Mg2TeSe (space group I-42d); evGW0; calculated Eg: 4.27 eV
RhBaF5 (space group C2/c); DFT-HSE06; calculated Eg: 2.87 eV
CaBi2Ta2O9 (space group Cmc21), start: r²SCAN; GW (G0W0@r²SCAN); calculated Eg: 4.71 eV
delafossite AgScO2 (space group R-3m); DD-r²SCANH with spin-orbit coupling; calculated Eg: 3.99 eV [experiment: optical gap = 3.8 eV (powder, diffuse reflectance)]
InMg2AgSe4 (space group Cm); G0W0 with spin-orbit coupling; calculated Eg: 1.40 eV
orthorhombic calcium hafnate; DFT-r2SCAN; calculated Eg: 5.05 eV
Mn6Si2B (space group P-62m); DFT-PBEsol; calculated Eg: 0.00 eV
WTi2 (space group P-3m1); DFT-r2SCAN; calculated Eg: 0.00 eV
Sc6Bi17SbO36 (space group P1); HSEsol; calculated Eg: 3.35 eV
VCrO3 (space group R3c); r²SCAN+U; calculated Eg: 1.54 eV
HgAg2GeSe2S2 (space group C2); DD-RSH-CAM with spin-orbit coupling; calculated Eg: 1.45 eV
HoPO4 (space group P21/c); DFT-HSE06 (remark: 4f levels left out); calculated Eg: 7.89 eV
PbFCl-type calcium fluorobromide (space group P4/nmm); DFT-HSE06; calculated Eg: 6.59 eV
V2MnO5 (space group Cmcm); r²SCANh; calculated Eg: 2.83 eV
GaLa3O6 (space group Cmc21); DD-r²SCANH with spin-orbit coupling; calculated Eg: 6.49 eV
InAsS3 (space group Cmc21); DFT-HSE06; calculated Eg: 1.52 eV
Ag(C4H6N2S)(NO3) (space group P21); DFT-HSE06; calculated Eg: 3.83 eV
chalcopyrite ZnGeSb2, start: r²SCAN; GW (G0W0@r²SCAN); calculated Eg: 0.69 eV
Hf8GeTe7Se32 (space group C2/m); vdW-DF-cx; calculated Eg: 0.00 eV
Ga4TiO8 (space group C2/m); an optimally tuned hybrid with spin-orbit coupling; calculated Eg: 4.94 eV
ThBa6O8 (space group Fm-3m); DFT-HSE06; calculated Eg: 4.07 eV
rocksalt cadmium oxide; DFT-r2SCAN; calculated Eg: 0.10 eV [experiment: optical gap = 2.2 eV]
Zr3Y4O12 (space group P-1); DFT-HSE06; calculated Eg: 5.87 eV
ZnCd3S4 (space group P-43m); r²SCAN+rVV10; calculated Eg: 1.71 eV
Fe8CuLi16B7O32 (space group C2); DFT-HSE06; calculated Eg: 2.08 eV
Ge4SeS3 (space group P-1), start: r²SCAN; GW (G0W0@r²SCAN); calculated Eg: 1.81 eV
In2GeSe (space group I-42d); HSE06+D3; calculated Eg: 0.61 eV
Ag2CdSiSe3S (space group Cm); G0W0 with spin-orbit coupling; calculated Eg: 1.66 eV
PdMgF6 (space group R-3); DFT-HSE06; calculated Eg: 4.22 eV
monazite-type lanthanum arsenate (space group P21/c); r²SCAN+rVV10; calculated Eg: 5.05 eV
SrSn2O3 (space group Pcca); G0W0 with spin-orbit coupling; calculated Eg: 3.74 eV
HfO2 (hafnium oxide) (space group Cc), ISPIN = 1; DFT-r2SCAN; calculated Eg: 4.95 eV [experiment: HfO2 (amorphous): band gap = 5.7 eV (electron energy loss spectroscopy)]